Simulation summary

Cr2Ni2AgAu3 in Fmmm, at the lattice parameters of Cr2Pd2AgAu3
functional: rVV10
density of states within about 0.2 eV of the Fermi level: 0.777 states/eV per atom
spin polarisation near the Fermi level: 73.99 %
largest spin moment on one atom: 3.550 μB

SiBi4Te7 in P-3m1, under biaxial strain of +0.75% in the (0001) plane
functional: HSE06
calculated band gap: 0.87 eV

YbI2 in Pnma
functional: PBEsol
mean electron effective mass: 0.48 electron masses

LiTlO in Pmmn
functional: B3LYP
calculated smallest direct gap: 2.121 eV

SiSn in I-4
functional: PBEsol
calculated band gap: 0.44 eV

Hg3S2Te in P63mc
functional: r2SCAN
bulk modulus: 50 GPa

MgLa2CoAu in P4/mmm
functional: SCAN
remark: doubtful: it includes the strain energy of another functional's geometry
formation energy: -0.33 eV per atom

Mg3Pt2In2 in R-3m
functional: HSE06
volume: 19.1 Å³ per atom

FeIrNiGa in F-43m
functional: optB88-vdW
density of states within about 0.2 eV of the Fermi level: 1.024 states/eV per atom
mean Fermi velocity: 2.163 10⁵ m/s
spin polarisation near the Fermi level: -63.66 %
largest spin moment on one atom: 2.827 μB

chalcopyrite AgGaS2, under biaxial strain of +1.6% in the (100) plane
functional: SG4
hole mass (harmonic mean over directions): 0.407 m_e

Mo3Rh2Cu3 in R32
functional: HISS
volume: 13.7 Å³ per atom

HfWSi in P-62m
functional: PET-OMat-S (machine-learned potential)
volume: 16.6 Å³ per atom

TaMnNi5Rh in Pmmm, -1.6% uniaxial strain along [010]
functional: vdW-DF-C09
density of states within about 0.2 eV of the Fermi level: 0.815 states/eV per atom
spin polarisation near the Fermi level: 2.99 %
largest spin moment on one atom: 3.265 μB

BaRuPF in P4/nmm
functional: HSE06
calculated band gap: 0.00 eV

TaNb2WSe8 in Pmm2
functional: r2SCAN+D3(BJ)-ATM
density of states within about 0.4 eV of the Fermi level: 0.528 states/eV per atom

V3CoN2 in P63/mmc, on the lattice of V3ZnN2
functional: r2SCAN
remark: doubtful
mean distance to the nearest neighbour: 2.129 Å
mean distance from the Co site to its 12 nearest neighbours: 2.752 Å

La2NiFeSi4 in Amm2
functional: PET-OMat-S (machine-learned potential)
volume: 18.1 Å³ per atom

ScFe6Ge4 in R-3m, parallel spins
functional: r2SCAN
remark: doubtful
volume: 13.7 Å³ per atom

C6H2B2Cl2O4 in P-1
functional: LDA
remark: doubtful
hole mass (harmonic mean over directions): 2.379 m_e

Fr2NiF6 in Fm-3m, +1.5% biaxial strain in the (001) plane
functional: DSH
calculated smallest direct gap: 8.282 eV

SnS2, sheet
functional: rSCAN
ionization potential: 7.18 eV

GeSi5N8 in I-4
functional: LDA
formation energy: -1.15 eV per atom

Mg3Zn5S6Te2 in P3m1
functional: PBEsol
formation energy: -0.89 eV per atom

CuGaTe2 in Pm, under biaxial strain of -1.6% in the (001) plane
functional: LDA
density of states within about 0.2 eV of the Fermi level: 0.065 states/eV per atom

C5H4N2O2 in P21/m, at 4 GPa
functional: HSE06+D3(BJ)
volume: 8.3 Å³ per atom
lab value: C5H4N2O2 (P21/m) at ambient pressure: volume 10.17 Å³/atom (293 K, diffraction)

MgSc3Rh3Zn2 in Amm2
functional: PBEsol
formation energy: -0.62 eV per atom

AgSb2Br12 in P-1, (001)-plane biaxial strain: +2.4%, cell clamped out of plane
functional: HISS
calculated band gap: 0.00 eV

BaPdMnGa in R3m
functional: WC
calculated band gap: 0.00 eV

AgVS2 in R3m
functional: PBEsol
formation energy: -0.59 eV per atom

MgZnNa4Si2Se8 in Amm2, under 3 GPa pressure
functional: HSE06
mean electron effective mass: 0.24 electron masses

TiSiP in P4/nmm
functional: GAM
remark: without LO-TO splitting
highest zone-center phonon frequency: 587 cm⁻¹

Pd6AuAl2 in Fmmm
functional: r2SCAN
volume: 14.9 Å³ per atom